[TASK] MgCdCl2 (C2/m): directionally averaged hole effective mass (harmonic mean) = 0.372 mₑ
[GGA-PBEsol] Ti2V2C3 (R3m), +1% biaxial strain in the (0001) plane: D(E) averaged from about 0.2 eV below to about 0.2 eV above EF = 0.507 states/eV per atom, ΔE vs. the undeformed cell = 2.703 meV/atom, half-trace of the in-plane stress tensor (compression negative) = 4.375 GPa
[CHGNet 0.3.0 (machine-learned potential)] MoB-type WB, +4.5% uniaxial strain along [100]: mean atomic volume = 11 Å^3/atom; vs lab value: unstrained WB (I41/amd): volume = 10.27 Å³/atom (diffraction)
[evGW@r²SCAN] Mo2SSe2Te (P3m1), +2% biaxial strain in the (0001) plane: theoretical direct band gap = 0.925 eV